Calculated properties

TiNb₂ (I4/mmm)
functional: r2SCAN+D3(BJ)-ATM
volume: 17.5 Å³/atom

B₄AsP₃ (P4̄3m)
functional: DD-PBE0
calculated band gap: 1.75 eV

Hf5Ni3 (P4/mmm)
functional: SevenNet-0 (machine-learned potential)
lowest optical phonon at the zone centre (negative if imaginary): 30.06 cm⁻¹

PdAlSn (F-43m)
functional: PET-OMAD-S (machine-learned potential)
longitudinal speed of sound in a polycrystal: 4.413 km/s
transverse speed of sound in a polycrystal: 2.124 km/s
elastic Debye temperature: 264.9 K

Mn₂CoAl (F4̄3m), under uniaxial strain of -1% in the [001] direction
functional: DFT (PBEsol)
remark: doubtful
net moment: 0.50 μB/atom
experimental value: unstrained Mn2CoAl (inverse Heusler, F-43m): saturation moment per atom 0.487 μB (arc-melted)

EuGe2-type BaSi₂
functional: DFT (PBEsol)
bulk modulus: 57 GPa
experimental value: BaSi2 (Pnma): bulk modulus 27.9 GPa

ordered AlTe₀.₂₅Se₀.₂₅S₀.₅ (R3m)
functional: PET-MAD-S 1.6+D3(BJ) (machine-learned potential)
volume: 24.6 Å³/atom

NbMoPtAl₅ (Pmm2)
functional: HSE06 hybrid DFT
calculated band gap: 0.00 eV

Ga3InN3As (P3m1)
functional: BLYP
density of states within about 0.2 eV of the Fermi level: 0.152 states/eV per atom

LaAuGa6 (P4/mmm)
functional: PET-OMAD-S (machine-learned potential)
volume: 19.4 Å³/atom

ordered In₀.₅Ga₀.₂₅Al₀.₂₅Sb₀.₂₅As₀.₇₅ (P1)
functional: HSE06 hybrid DFT
density: 5.170 g/cm³
mean distance to the nearest neighbour: 2.534 Å
lattice constant a: 6.014 Å
lattice constant b: 6.017 Å
lattice constant c: 7.315 Å
mean distance from As to its 4 nearest neighbours: 2.567 Å

BeAg₂SnTe₂Se₂ (C2)
functional: r2SCAN+D3(BJ)
energy of formation: -0.31 eV/atom

RbZnI3 (Cmc21)
functional: SevenNet-l3i5 (machine-learned potential)
highest zone-centre vibration of the computed cell: 183.3 cm⁻¹

Rb₂OsO₂F₄ (C2/m)
functional: r2SCAN meta-GGA
volume: 16.4 Å³/atom

Cs2MgSnTe4 (I-42m)
functional: r2SCAN meta-GGA
static permittivity: 8.1

Pt₃Cd (Pm3̄m), (001) biaxial strain, ε = -0.8%
functional: WC
density of states within about 0.2 eV of the Fermi level: 0.917 states/eV per atom
mean Fermi velocity: 4.318 10⁵ m/s

SrPb2O2I2 (C2/m), +3% biaxial strain in the (001) plane
functional: rVV10
volume: 29.8 Å³/atom

FeIr3 (P4/mmm), +1.5% biaxial strain in the (001) plane
functional: DFT-LDA
density of states within about 0.4 eV of the Fermi level: 1.163 states/eV per atom
largest spin moment on one atom: 1.892 μB

V₂AuC (R3m)
functional: r2SCAN meta-GGA
density of states within about 0.2 eV of the Fermi level: 0.637 states/eV per atom
mean Fermi velocity: 3.054 10⁵ m/s
Drude plasma energy (mean over directions): 3.900 eV
Drude plasma energy (in the basal plane): 4.082 eV
Drude plasma energy (along c): 3.507 eV
resistivity times mean free path, ρλ (mean over directions): 11.99 10⁻¹⁶ Ω m²

Ta₂CN (P3m1), (0001) biaxial strain, ε = -3%
functional: HSE06 hybrid DFT
calculated band gap: 0.00 eV

HfNbGe₂ (Imm2)
functional: r2SCAN+SOC
volume: 19.3 Å³/atom

MgZn₅ (P6̄2m)
functional: HISS
calculated band gap: 0.00 eV
experimental value: MgZn5 (phase not stated): band gap 0 eV (metallic, no gap)

TaVGa (Imma), (100) biaxial strain, ε = +0.5%
functional: DFT (PBEsol)
lowest optical phonon at the zone centre (negative if imaginary): 107.0 cm⁻¹

ordered BeSn₀.₅Ge₀.₅As₂ (I4̄)
functional: DFT (PBEsol)
elastic Debye temperature: 365.2 K

HfZrNbTe₆ (P3m1), (0001) biaxial strain, ε = -1.6%
functional: rVV10
density of states within about 0.2 eV of the Fermi level: 0.498 states/eV per atom
energy relative to the unstrained cell: 3.677 meV/atom
mean in-plane stress, positive in tension: -1.182 GPa

Sc₃AuIn₂ (P4/mmm)
functional: LAK
density of states within about 0.2 eV of the Fermi level: 0.725 states/eV per atom

LaCuSnS₃ (P2₁/m), (001) biaxial strain, ε = +1%
functional: vdW-DF-cx
volume: 22.8 Å³/atom

Li₃PSe₄ (P4̄3m)
functional: revTPSS
mean electron mass: 0.76 m_e

YCo₂NiB (P4/mmm)
functional: HSE06 hybrid DFT
remark: doubtful: a missing or small moment may come from starting with too little spin, or none
energy of formation: -0.16 eV/atom

GeF₄ (I4̄3m), pressurized to 6 GPa
functional: HSE06+D3
calculated band gap: 7.69 eV

CaAu2Ge2 (I4/mmm)
functional: MACE-MPA-0 (machine-learned potential)
energy of formation: -0.44 eV/atom

ZrRuCoAl (F-43m)
functional: HSE06 hybrid DFT
remark: without LO-TO splitting
top optical phonon: 299 cm-1